Measurements on BaTiO3 (P4mm) find a volume of 12.81 Å³/atom (298 K, diffraction).
Q: What does PET-OMAD-S (machine-learned potential) give for tetragonal BaTiO3 (P4mm)?
A: The mean atomic volume is 12.7 Å³ per atom.

Q: What does PBEsol give for Nd2PdO4 (I4/mmm)?
A: The calculated energy gap is 0.00 eV.

Experimentally, BiFeO3 (perovskite) has a saturation moment per atom of 0.01 μB (in a saturating field, 5 K, weak ferromagnetism of canted antiferromagnet, epitaxial film, SQUID magnetometry).
Q: What does PBE+U give for tetragonal BiFeO3 (in the unit cell of BiRuO3)?
A: The net magnetic moment μ is 0.99 μB per atom.

Q: What does PBEsol give for CuPdNiIn (F-43m)?
A: The density of electronic states g(E) within roughly 0.2 eV on either side of the Fermi level is 0.545 states/eV per atom and the ⟨vF⟩ is 5.907 10⁵ m/s.

Q: What does PBEsol give for Cd6MgSeTe6 (Cm)?
A: The harmonic mean of the directional hole effective masses is 0.155 mₑ.

In experiments on TiO2 (rutile, P42/mnm) at ambient pressure, the band gap is 3.01 eV.
Q: What does PBE give for rutile TiO2 (under 7.5 GPa)?
A: The calculated energy gap is 1.84 eV.

Task: estimate the PET-OMat-S (machine-learned potential) result for Nb2CoGaS2 (Pm).
Answer: polycrystalline shear modulus in the Voigt-Reuss-Hill approximation 60.20 GPa and polycrystalline Young's modulus (Hill) 157.4 GPa

Task: estimate the WC result for natroxalate (NaCO2) (uniaxial [010] strain of +1%).
Answer: electron effective mass m* 2.79 mₑ

When Mg0.5Zn0.5O (alloy) is measured, the band gap is 4.5 eV (film).
Q: What does PBE give for ordered Mg0.5Zn0.5O (R-3m) (uniaxial [1-100] strain of -2%)?
A: The calculated energy gap is 2.41 eV.

Task: estimate the PBE result for SiSn (P-6m2).
Answer: K0 55 GPa

Task: estimate the PBE result for Zr2Ge2TeO (P4mm) (under 5 GPa).
Answer: relative volume change -4.473 %

Q: What does HSE06 give for SnSi2 (I-4m2) ((110) in-plane biaxial strain of -0.8%)?
A: The calculated direct band gap is 0.842 eV.